Simulation summary

LiSbS2 (space group R-3m), uniaxial [11-20] strain of -1% by GGA-PBEsol -> lattice constant c 18.58 Å, density 4.066 g/cm³, mean distance to the nearest neighbour 2.679 Å, shortest distance from Sb to its first shell of neighbours 2.731 Å, longest distance from Sb to its first shell of neighbours 2.737 Å, mean transverse strain 0.268 %
LaCeBr6 (space group P-6), uniaxial [11-20] strain of +2% by GGA-PBE -> lattice constant c 4.386 Å, density 4.858 g/cm³, mean distance to the nearest neighbour 3.066 Å, shortest distance from Br to its first shell of neighbours 3.052 Å, longest distance from Br to its first shell of neighbours 3.760 Å, mean transverse strain -0.456 %
GeTiO3 (space group R-3), (0001)-plane biaxial strain: -2% by rev-vdW-DF2 (remark: doubtful) -> lattice constant c 19.85 Å, strain normal to the (0001) plane 1.702 %
Hf2ZrTiO8 (space group I-42m), uniaxial [100] strain of +0.8% by GGA-PBE -> lattice constant c 10.51 Å, density 7.722 g/cm³, mean distance to the nearest neighbour 1.983 Å, shortest distance from Hf to its first shell of neighbours 2.046 Å, longest distance from Hf to its first shell of neighbours 2.053 Å, mean transverse strain -0.241 %
SnSiGe2 (space group R3m), (10-10)-plane biaxial strain: +1% by GGA-PBEsol -> lattice constant c 20.47 Å, density 4.817 g/cm³, mean distance to the nearest neighbour 2.473 Å, shortest distance from Ge to its first shell of neighbours 2.410 Å, longest distance from Ge to its first shell of neighbours 2.664 Å, strain normal to the (10-10) plane -0.646 %
Zr2Nb4C3N3 (space group P3m1), -2.4% biaxial strain in the (10-10) plane by GGA-PBE -> lattice constant c 15.98 Å, density 7.941 g/cm³, mean distance to the nearest neighbour 2.191 Å, shortest distance from Zr to its first shell of neighbours 2.208 Å, longest distance from Zr to its first shell of neighbours 2.340 Å, strain normal to the (10-10) plane 1.467 %
hcp copper (space group P63/mmc), uniaxial [11-20] strain of +2% by GGA-PBE -> lattice constant c 4.182 Å, density 8.732 g/cm³, mean distance to the nearest neighbour 2.564 Å, shortest distance from Cu to its first shell of neighbours 2.564 Å, longest distance from Cu to its first shell of neighbours 2.622 Å, mean transverse strain -0.668 %; vs observed: unstrained Cu (native copper, Fm-3m): density = 8.95 g/cm³
WMoN2 (space group P-3m1), -1% biaxial strain in the (10-10) plane by GGA-PBEsol -> lattice constant c 5.639 Å, density 13.07 g/cm³, mean distance to the nearest neighbour 2.155 Å, shortest distance from Mo to its first shell of neighbours 2.160 Å, longest distance from Mo to its first shell of neighbours 2.164 Å, strain normal to the (10-10) plane 0.844 %
V2Al5 (space group P4/mbm), uniaxial [100] strain of -1% by GGA-PBEsol -> lattice constant c 2.699 Å, density 3.657 g/cm³, mean distance to the nearest neighbour 2.656 Å, shortest distance from Al to its first shell of neighbours 2.637 Å, longest distance from Al to its first shell of neighbours 2.919 Å, mean transverse strain 0.181 %
TaNbC2 (space group P-6m2), (10-10)-plane biaxial strain: +1.2% by GGA-PBE -> lattice constant c 10.85 Å, density 10.60 g/cm³, mean distance to the nearest neighbour 2.229 Å, shortest distance from Ta to its first shell of neighbours 2.193 Å, longest distance from Ta to its first shell of neighbours 2.336 Å, strain normal to the (10-10) plane -0.717 %
cristobalite-type germanium dioxide (space group P41212) by GGA-PBEsol (remark: doubtful) -> lattice constant c 7.188 Å; vs observed: a = 4.99, c = 7.06 Å (α-cristobalite type)
Pb2HfNbO6 (space group P4/mmm), -2% uniaxial strain along [100] by LDA -> lattice constant c 8.139 Å, density 9.912 g/cm³, mean distance to the nearest neighbour 2.164 Å, shortest distance from Hf to its first shell of neighbours 1.981 Å, longest distance from Hf to its first shell of neighbours 2.065 Å, mean transverse strain 0.472 %
BaSr2Ru3O9 (space group P4/mmm), (100)-plane biaxial strain: -1.6% by GGA-PBEsol -> lattice constant c 11.60 Å, density 6.942 g/cm³, mean distance to the nearest neighbour 2.103 Å, shortest distance from Ru to its first shell of neighbours 1.915 Å, longest distance from Ru to its first shell of neighbours 2.024 Å, strain normal to the (100) plane 2.531 %
Au6CdZrSe6 (space group R3), at 6 GPa by GGA-PBEsol (remark: doubtful) -> lattice constant c 19.47 Å
PtCu3 (space group R-3m) by GGA-PBEsol (remark: doubtful) -> lattice constant c 24.99 Å
1T-nickel ditelluride, (10-10)-plane biaxial strain: +0.75% by PBE+D3(BJ) -> lattice constant c 5.159 Å, density 7.910 g/cm³, mean distance to the nearest neighbour 2.576 Å, shortest distance from Te to its first shell of neighbours 2.576 Å, longest distance from Te to its first shell of neighbours 2.581 Å, strain normal to the (10-10) plane -0.548 %; vs observed: unstrained NiTe2 (melonite, P-3m1): density = 7.73 g/cm³ (natural mineral, composition may vary towards NiTe); unstrained NiTe2 (melonite, cadmium iodide type, P-3m1): a = 3.869, c = 5.308 Å
GaAl2N3 (space group P-3m1), (10-10)-plane biaxial strain: +3.6% by GGA-PBEsol -> lattice constant c 7.373 Å, density 5.005 g/cm³, mean distance to the nearest neighbour 2.024 Å, shortest distance from Ga to its first shell of neighbours 2.061 Å, longest distance from Ga to its first shell of neighbours 2.169 Å, strain normal to the (10-10) plane -1.386 %
SnS2 (space group I-42d), -3% biaxial strain in the (100) plane by LDA -> lattice constant c 10.12 Å, density 4.174 g/cm³, mean distance to the nearest neighbour 2.389 Å, shortest distance from S to its first shell of neighbours 2.388 Å, longest distance from S to its first shell of neighbours 2.391 Å, strain normal to the (100) plane 3.262 %; vs observed: unstrained SnS2 (hexagonal, P-3m1): density = 4.51 g/cm³
GeSnSe2 (space group P4mm) by rev-vdW-DF2 (remark: doubtful) -> lattice constant c 4.122 Å
TaNb3N4 (space group P-6m2), uniaxial [11-20] strain of -0.8% by GGA-PBE -> lattice constant c 11.18 Å, density 10.02 g/cm³, mean distance to the nearest neighbour 2.207 Å, shortest distance from Nb to its first shell of neighbours 2.206 Å, longest distance from Nb to its first shell of neighbours 2.225 Å, mean transverse strain 0.196 %
InAlO3 (space group R32), -2% biaxial strain in the (10-10) plane by GGA-PBEsol -> lattice constant c 13.32 Å, density 6.116 g/cm³, mean distance to the nearest neighbour 1.945 Å, shortest distance from In to its first shell of neighbours 2.047 Å, longest distance from In to its first shell of neighbours 2.314 Å, strain normal to the (10-10) plane 1.753 %
CaTa2O6 (calcium metatantalate) (space group P42/mnm), (100)-plane biaxial strain: +2.4% by GGA-PBE -> lattice constant c 9.863 Å, density 6.962 g/cm³, mean distance to the nearest neighbour 2.048 Å, shortest distance from Ta to its first shell of neighbours 2.013 Å, longest distance from Ta to its first shell of neighbours 2.042 Å, strain normal to the (100) plane -2.567 %
LaRu3Si2 (space group P6/mmm), (10-10)-plane biaxial strain: +2% by GGA-PBEsol -> lattice constant c 3.645 Å, density 8.273 g/cm³, mean distance to the nearest neighbour 2.559 Å, shortest distance from La to its first shell of neighbours 3.191 Å, longest distance from La to its first shell of neighbours 3.645 Å, strain normal to the (10-10) plane -1.859 %; vs observed: unstrained LaRu3Si2 (P6/mmm): a = 5.676, c = 3.558 Å (powder XRD at room temperature)
CuSn3O4 (space group P4mm), (100)-plane biaxial strain: +4.5% by rev-vdW-DF2 -> lattice constant c 9.472 Å, density 5.664 g/cm³, mean distance to the nearest neighbour 2.125 Å, shortest distance from Cu to its first shell of neighbours 1.906 Å, longest distance from Cu to its first shell of neighbours 2.029 Å, strain normal to the (100) plane -3.072 %